Simulation summary

Crystal	Symmetry	Case	Functional	Remark	Result	measured
CrMoN2	P-3m1	-	PW91	doubtful: it includes the strain energy of another functional's geometry	E_form -0.45 eV atom⁻¹	-
w-BN	P63mc	-2.4% uniaxial strain along [11-20]	PBE	-	calculated direct band gap 8.057 eV	BN (hexagonal (h-BN), P63/mmc): smallest direct gap 6.45 eV (film, doped, 300 K, photocurrent excitation spectroscopy)
Ba3Ti2SnO9	Pmm2	[100] axis strained uniaxially by +0.8%	SevenNet-0 (machine-learned potential)	-	elastic strain energy 0.540 meV per atom; uniaxial stress (+ tensile, − compressive) 1.550 GPa	-
InGaAlN3	Cmc2_1	(010) plane strained biaxially by +1.5%	HSE06@PBE	-	calculated direct band gap 2.498 eV	-